First-principles data

## PdSeS (space group P21/c, monoclinic)
DFT (PBEsol) results
enthalpy of formation: -0.3 eV/atom

## Li2CN2 (space group I4/mmm, tetragonal)
DFT (PBE) results
enthalpy of formation: -0.7 eV/atom

## LiIr3 (space group Imm2, orthorhombic)
PET-OMat-S (machine-learned potential) results
enthalpy of formation: -0.2 eV/atom

## InAl3 (space group P63/mmc, hexagonal)
AM05 results
remark: doubtful: it includes the strain energy of another functional's geometry
enthalpy of formation: 0.2 eV/atom

## BaSrCeSnO6 (space group Pmmm, orthorhombic)
DFT (PBEsol) results
enthalpy of formation: -2.7 eV/atom

## chalcopyrite CuTlSe2
DFT (PBEsol) results
enthalpy of formation: -0.2 eV/atom
measured: formation enthalpy -97.22 kJ/mol, or -0.2519 eV/atom (298 K, EMF with liquid electrolyte)

## r-BN (space group R3m)
MS2 results
remark: doubtful: it includes the strain energy of another functional's geometry
enthalpy of formation: -1.3 eV/atom
measured: formation enthalpy -247.6 kJ/mol (r-BN (rhombohedral), 298 K, derived from measured w-BN to r-BN transformation enthalpy, transformation enthalpy calorimetry)

## SnBiSbTe4 (space group R3m, rhombohedral)
r²SCAN+rVV10 results
remark: doubtful: it includes the strain energy of another functional's geometry
enthalpy of formation: -0.2 eV/atom

## Cd3Ga2GeO8 (space group Cm)
PBE+D3(BJ) results
remark: doubtful: it includes the strain energy of another functional's geometry
enthalpy of formation: -1.4 eV/atom

## As3PNb4O16 (space group P1, triclinic)
DFT (PBE) results
remark: doubtful: it includes the strain energy of another functional's geometry
enthalpy of formation: -2.0 eV/atom

## Ga3AlN2P2 (space group P3m1, trigonal)
DFT (PBEsol) results
enthalpy of formation: -0.4 eV/atom

## In2GaAs3 (space group Imm2)
PET-OMat-S (machine-learned potential) results
enthalpy of formation: -0.3 eV/atom

## Y4AsPSe3 (space group P-6m2)
r2SCAN meta-GGA results
enthalpy of formation: -1.7 eV/atom

## TiGe2O6 (space group C2, monoclinic)
LAK results
remark: doubtful: it includes the strain energy of another functional's geometry
enthalpy of formation: -2.3 eV/atom

## HgInGaTe4 (space group I-4, tetragonal)
PET-OMAD-S (machine-learned potential) results
enthalpy of formation: -0.3 eV/atom

## NiIr3 (space group Pm-3m, cubic)
DFT (PBE) results
enthalpy of formation: 0.1 eV/atom